PBEsol gives ZrPdNiSi₂ (space group I4̄m2) a calculated E_g of 0.00 eV. r2SCAN predicts that Sn₂SiGe₄C (space group Cm) has a calculated E_g of 0.00 eV. HSE06 predicts that Mg₂CdO₃ (space group I4/mmm) has a calculated E_g of 2.73 eV. GW (G0W0@HSE06) gives Mg₃BeS₂Se₂ (space group R3m) a calculated E_g of 4.53 eV. r2SCAN predicts that Rh₃Mg₂In (space group P4/mmm) has a calculated E_g of 0.00 eV. DD-r2SCANH predicts that BaAg2Se2 (space group P-3m1) (on the lattice of SrAg2Se2) has a calculated E_g of 2.00 eV. HSE06 gives CsRbMg₃SiAs₄ (space group P2) (+1.5% [010]/[100] shear strain) a calculated E_g of 1.74 eV. MS0 predicts that PdIn₂ (space group I4/mcm) ((100) plane strained biaxially by -1.6%) has a calculated E_g of 0.00 eV. PBEsol predicts that Ti3Nb2Zn (space group Cmmm) has a calculated E_g of 0.00 eV. optB88-vdW predicts that SrZrAs₂O₈ (space group C2/m) has a calculated E_g of 3.63 eV. DD-RSH-CAM predicts that hexagonal LiO (space group P6₃/mmc) ((0001) plane strained biaxially by +1.6%) has a calculated E_g of 7.03 eV. When unstrained LiO (P63/mmc) is measured, the optical gap is 3.0 eV (powder, 295 K, UV/Vis diffuse reflectance). vdW-DF3-opt1 predicts that Pt3TeS2Se3 (space group Cm) has a calculated E_g of 0.00 eV. r2SCAN predicts that In2As2STe5 (space group R3m) has a calculated E_g of 0.26 eV. evGW0@r2SCAN predicts that Ga₂AlAs₃ (space group I4̄m2) (in the Ga₂AlP₃ lattice) has a calculated E_g of 1.83 eV. DD-r2SCANH gives rock-salt LiF ((110) plane strained biaxially by +0.8%) a calculated E_g of 15.39 eV. As measured, unstrained LiF (Fm-3m) has a band gap of 13.6 eV (direct, at zone centre). GW (G0W0@r2SCAN) predicts that MgZn₃Se₃Te (space group P3m1) has a calculated E_g of 1.87 eV. HLE17 predicts that c-BN has a calculated E_g of 5.72 eV. Experimentally, it has a band gap of 6.0 eV (cubic, uncertainty 0.5 eV, X-ray emission spectra). vdW-DF-cx predicts that LaAu₄ (space group I4/mmm) has a calculated E_g of 0.00 eV. HSE06 gives Nb11Ni (space group Immm) a calculated E_g of 0.00 eV. HSE06 predicts that Ir₅ZnAl₄ (space group P4/mmm) has a calculated E_g of 0.00 eV. HSE06 gives ScBi2SbS6 (space group P1) (+1.2% uniaxial strain along [001]) a calculated E_g of 2.41 eV. HSE06 predicts that PbCdSn₂Se₄ (space group C2/m) has a calculated E_g of 0.76 eV. r2SCAN gives MoW₂N₆ (space group C222) a calculated E_g of 0.90 eV. PBEsol gives Ca₂PdRh (space group Fm3̄m) (in the Ca₂PdAu lattice) a calculated E_g of 0.00 eV. TASK gives SnSi₅C₆ (space group P3m1) (-2.4% biaxial strain in (0001), no Poisson relaxation) a calculated E_g of 1.05 eV. HSE06 gives MgLa₂YN (space group P4/mmm) a calculated E_g of 0.00 eV. HSEsol predicts that ZrPt₂ (space group Immm) has a calculated E_g of 0.00 eV. LDA gives Zn2Ga2O5 (space group R3m) a calculated E_g of 1.13 eV. HSE06 predicts that WMo2 (space group P4/mmm) (on the lattice of TaMo2) has a calculated E_g of 0.00 eV. HSE06 predicts that Ge₃SiO₈ (space group R3̄) (in the Sn₃SiO₈ lattice) has a calculated E_g of 0.98 eV. DSH predicts that Mo5S6Se4 (space group Cm) has a calculated E_g of 1.40 eV. LDA gives WRu (space group P4₂/mmc) a calculated E_g of 0.00 eV. Experimentally, WRu (phase not stated) has a band gap of 0 eV (a metal, no gap).